Calculated properties

formula, space group, system, method, remark, calculated band gap [eV], expt.
Cd2SSeTeZn, "Pmn21, No. 31", 2/2 superlattice, DFT (PBE), -, 0.4, -
A15 AlNb3, -, -, DFT (PBEsol), -, 0.0, "band gap 0 eV (a metal, no gap)"
MoNb2S2Se6W, "Pmm2, No. 25", 1/1 superlattice, DFT-LDA, -, 0.0, -
GaSSbSe2, -, "nanosheet, parallel bilayer, Se-on-Se stacking", HSEsol, -, 0.8, -
ClZr, -, "nanosheet, bilayer, 180° twist, Cl on top of Cl", PBE+D3(BJ), -, 0.0, -
GeBi2Te4, -, "sheet, two layers, parallel, Te over Te", DFT-LDA, -, 0.8, -
WSSe, -, "sheet, two layers, parallel, Se over S", HSE06@PBE, -, 1.7, -
WTeSe, P63mc, -, r²SCAN+rVV10, -, 0.9, -
cubic Br3CdCs, -, -, HSE06@PBE, -, 1.8, Br3CdCs (P63/mmc): optical gap 4.1 eV (experimental value quoted from earlier work)
CdI2, -, "nanosheet, parallel bilayer, I-on-Cd stacking", GLLB-SC, -, 3.5, -
GePbS2Se2Sn2, "P4/mmm, No. 123", 3/3 superlattice, DFT-LDA, -, 0.0, -
CuNiRu4, "P-3m1, No. 164", 2/2 superlattice, DFT (PBEsol), -, 0.0, -
HfV4Zr, "F-43m, No. 216", 1/1 superlattice, r2SCAN meta-GGA, -, 0.0, -
AlCdInS4, -, "nanosheet, bilayer, parallel stacking, S above subsurface S", RPBE+D3, -, 1.0, -
SSeZn2, "P3m1, No. 156", 2/2 superlattice, PBE0, -, 3.2, -
AlCdGaS4, "I-4, No. 82", 1/1 superlattice, HSE06@PBE, -, 3.3, -
Al4AsN2P, "Pm, No. 6", -, revPBE+D3(BJ), -, 0.0, -
Ba2SeTe, "P4/mmm, No. 123", 3/3 superlattice, r²SCANh, -, 2.3, -
GeK2Sb2Sn, "P3m1, No. 156", 2/2 superlattice, r2SCAN meta-GGA, -, 0.3, -
MoTe2, -, "sheet, two layers, parallel, Te over Te", HSE06@PBE, "doubtful: the step to a band edge, which was taken from another method's bands, may not hold here", 1.5, -
Al2AsP, Pmmn, 4 + 4 superlattice, DFT (PBEsol), -, 0.0, -
hexagonal O3Y2, "P-3m1, No. 164", -, optB88-vdW, -, 4.1, "O3Y2 (cubic, Ia-3): band gap 5.6 eV"
Sb2SeTe2, -, "nanosheet, parallel bilayer, Te-on-Te stacking", HSE06@PBE, -, 0.6, -
Ga2TeSe, -, "sheet, two layers, parallel, Te over Ga", HSE06@PBE, -, 1.6, -